Crystal, Symmetry, Case, expt., Functional, Remark, Result
trigonal InGaN2, No. 156, at p = 4 GPa, -, GFN1-xTB (tight binding), without LO-TO splitting, ω_max(Γ) 496 1/cm
tetragonal CdSn3O4, No. 99, -, -, HSE06@PBE, -, calculated minimum direct band gap 1.820 eV
InPS3, C2/m, on the lattice of AgPS3, -, mBJ, -, calculated minimum direct band gap 1.491 eV
KNbO3, Amm2, -, volume 12.94 Å³/atom (diffraction), SCAN, -, volume per atom 13.2 Å^3/atom